DFT results

Calculations on zinc blende indium monoarsenide with r2SCAN+rVV10 yield a mean atomic volume of 28 Å³/atom. Measurements on it find a volume of 27.79 Å³/atom (diffraction).

With r2SCAN+rVV10, we obtain for MoS4Sb (P-1) a mean atomic volume of 21 Å³/atom.

With r2SCAN+rVV10, we obtain for Bi5Ga2Ge3 (R-3m) a ρ_calc of 7.62 g cm⁻³, a signed distance to the hull of all other phases (positive above) of 93 meV per atom, an E_coh of 3.00 eV atom⁻¹ and an electronic density of states at the Fermi level N(EF) of 0.14 per eV per atom.

With r2SCAN+U, we obtain for Cu2O10Sr3Tc3 (P-1) a highest magnetic moment on any atom of 1.53 Bohr magnetons, a spontaneous magnetization of 0.00 T and an energy of the lowest non-ferromagnetic order relative to the ferromagnetic state of -271 meV per magnetic atom.

With r2SCAN, we obtain for the (010) surface of N3PSi (Cc) a surface energy of 1.7 J m⁻².

Calculations on AlCa3Sb4Sc (R3c) with r2SCAN+rVV10 yield a calculated Eg (direct) of 0.31 eV.

With r2SCAN, we obtain for BaMn3Se4 (Cm) a mean atomic volume of 27 Å³/atom.

Calculations on BeMgTe2 (I-42d) with r2SCANh yield a magnetic moment per atom of 0.0 μB per atom.

Calculations on GePdS3 (Pbam) with HSE06 yield a calculated Eg (direct) of 2.69 eV.

Calculations on Fe2Ni3Si3 (Cmcm) with r2SCAN yield a magnetic moment per atom of 0.0 μB per atom.

With GW (G0W0@HSE06), we obtain for O3-NaCoO2 (R-3m) a calculated electronic band gap of 4.3 eV.

With r2SCAN, we obtain for AlFeTi (Cmcm) a highest magnetic moment on any atom of 2.30 Bohr magnetons, a spontaneous magnetization of 0.30 T and an unsigned degree of spin polarisation at EF of 2 %.

With HSEsol, we obtain for CsRb5Te3 (Pnma) a calculated electronic band gap of 2.4 eV.

With r2SCAN+U, we obtain for CaMnO3 (Pnma) a bulk modulus K of 194 GPa. When it is measured, the bulk modulus is 171 GPa (orthorhombic perovskite, powder, angle-dispersive XRD under pressure).

With r2SCAN+U, we obtain for GaInNi2O5 (Cmcm) a highest magnetic moment on any atom of 1.68 Bohr magnetons, a spontaneous magnetization of 0.00 T and an energy of the lowest non-ferromagnetic order relative to the ferromagnetic state of -7 meV per magnetic atom.

Calculations on Bi2MnS6Sn (C2/m) with r2SCAN yield a highest magnetic moment on any atom of 4.35 Bohr magnetons, a spontaneous magnetization of 0.00 T and an energy of the lowest non-ferromagnetic order relative to the ferromagnetic state of -12 meV per magnetic atom.